compound, symmetry, system, lab value, theory, remark, result
hexagonal La2O3, P-3m1, +3% uniaxial strain along [11-20], "unstrained La2O3 (La2O3 type (D5_2), P-3m1): a = 3.93, c = 6.11 Å; unstrained La2O3 (P-3m1): density 6.51 g/cm³ (theoretical full density)", r2SCAN, -, length of lattice vector a 3.916 Å; cell length c 6.088 Å; density 6.544 g/cm^3; mean nearest-neighbour (NN) spacing 2.424 Å; smallest first-neighbour distance of lanthanum 2.376 Å; distance from lanthanum to the furthest atom in its first coordination sphere 2.794 Å
Li₄Pd₄Ge, #139, -, -, r2SCAN, -, density 7.080 g/cm^3; mean nearest-neighbour (NN) spacing 2.514 Å; length of lattice vector a 7.760 Å; cell length c 4.098 Å; mean distance between the lithium site and the 12 closest atoms 2.678 Å
SnPb3F4Br4, Cm, -0.8% uniaxial strain along [010], -, rVV10, -, computed band gap 2.41 eV
IrGaS, #31, -, -, SOGGA, -, cell volume per atom 15.7 Å3/atom
Mg₃RuNi₂In₃, #189, -, -, PBEsol, -, density of electronic states g(E) within roughly 0.2 eV on either side of the Fermi level 0.699 states/eV per atom; modulus of rigidity (Hill average) 30.85 GPa; modulus of elasticity (Hill average) 82.86 GPa; stiffness matrix element C11 152.8 GPa; stiffness matrix element C12 66.84 GPa; stiffness matrix element C13 74.32 GPa
Ba2Br5, Ibam, -0.75% biaxial strain in the (001) plane, -, HSE06, -, density of electronic states g(E) within roughly 0.4 eV on either side of the Fermi level 0.172 states/eV per atom; strain-induced change in total energy 0.594 meV/atom; mean in-plane stress (negative in compression) -0.395 GPa
IrCuZnAl, #119, same cell size and shape as IrCuZnGa, -, r2SCAN, without LO-TO splitting, highest optical phonon frequency at Γ 302 cm⁻¹
In₃GaBi₄S₄, #1, -, -, r2SCAN+D3(BJ), -, cell volume per atom 29.4 Å3/atom
RbCsSc₂Se₄, #187, same cell size and shape as RbCsSc₂S₄, -, GW (G0W0 from PBEsol), -, computed Eg^dir 3.334 eV
TaPt₃, #69, -, -, r2SCAN, -, length of lattice vector a 5.566 Å; b 5.571 Å; cell length c 8.041 Å; density 20.41 g/cm^3; mean nearest-neighbour (NN) spacing 2.783 Å; average bond length from Ta to its 12 closest atoms 2.804 Å
barium metaniobate, #12, -, "BaNb2O6 (C2221): band gap 3.77 eV (powder, diffuse reflectance)", HSE06, -, computed band gap 5.00 eV
ScAl₂Ga₂N₅, #160, -, -, vdW-DF2, doubtful: it includes the strain energy of another functional's geometry, E_f -1.23 eV atom⁻¹
BaPdTe, P-6m2, -, -, r2SCAN, -, density of electronic states g(E) within roughly 0.2 eV on either side of the Fermi level 0.039 states/eV per atom
Sr₂Sb₂O₂S₃, #12, "+2.4% (001) biaxial strain, out-of-plane dimension fixed", -, r2SCAN, -, lowest zone-centre optic mode frequency (negative when imaginary) -106.9 cm⁻¹; mean clamped-ion dielectric constant 7.678; polarization-averaged long-wavelength refractive index 2.771
Sn₂TiSiO₆, #146, same cell size and shape as Sn₂HfSiO₆, -, r2SCAN+rVV10, without LO-TO splitting, highest optical phonon frequency at Γ 707 cm⁻¹
AlAu, #187, "(1,1) superlattice", -, HSE06, -, density of electronic states g(E) within roughly 0.4 eV on either side of the Fermi level 0.279 states/eV per atom